We ran DFT (r2SCAN) on InGaPAs (P3m1, #156) (+1.2% (0001) biaxial strain) and found that its calculated lowest direct bandgap is 0.216 eV.

When B3 aluminum monophosphide is calculated with PBE0@PBE, the calculated lowest direct bandgap is 4.827 eV. Experimentally, it has a smallest direct gap of 3.62 eV (experimental value from Madelung's handbook).

We ran HSEsol on HfSiO4 (Imm2) (on the lattice of GeSiO4) and found that its calculated lowest direct bandgap is 6.052 eV.

We ran HSE06@PBE on SnGe2SeTe2 (P3m1) (+1.8% shear strain between [0001] and [1-100]) and found that its calculated lowest direct bandgap is 0.412 eV.

When hexagonal GST225 is calculated with GW (G0W0@PBE), the calculated lowest direct bandgap is 0.537 eV. When it is measured, the optical gap is 0.5 eV (hexagonal).

We ran DFT (r2SCAN) on RbCuTiN2 (P-4m2) (+3% uniaxial strain along [100]) and found that its calculated lowest direct bandgap is 1.076 eV.

We ran HSE06@PBE on Na<sub>2</sub>SeO (P-6m2, #187) (at 2.5 GPa) and found that its calculated lowest direct bandgap is 1.292 eV.

We ran HSEsol on WMoSTe<sub>3</sub> (P3m1, #156) and found that its calculated lowest direct bandgap is 1.042 eV.

When CuAgGa<sub>2</sub>Se<sub>4</sub> (I-4, #82) is calculated with vdW-DF-cx (remark: doubtful: the gap is so narrow that the bands may be crossed or inverted), the calculated lowest direct bandgap is 0.081 eV.

When a two-dimensional crystal of GeSb<sub>2</sub>STe<sub>3</sub> is calculated with DFT (PBEsol), the calculated lowest direct bandgap is 0.475 eV.

When SnPb<sub>7</sub>S<sub>2</sub>Se<sub>6</sub> (Pm, #6) is calculated with HSE06@PBE, the calculated lowest direct bandgap is 0.489 eV.

We ran GW (G0W0@PBE) on rock salt silver monobromide (Fm-3m, #225) and found that its calculated lowest direct bandgap is 3.695 eV. When AgBr (phase not stated) is measured, the smallest direct gap is 4.44 eV (4.2 K, exciton peak plus binding energy, optical absorption).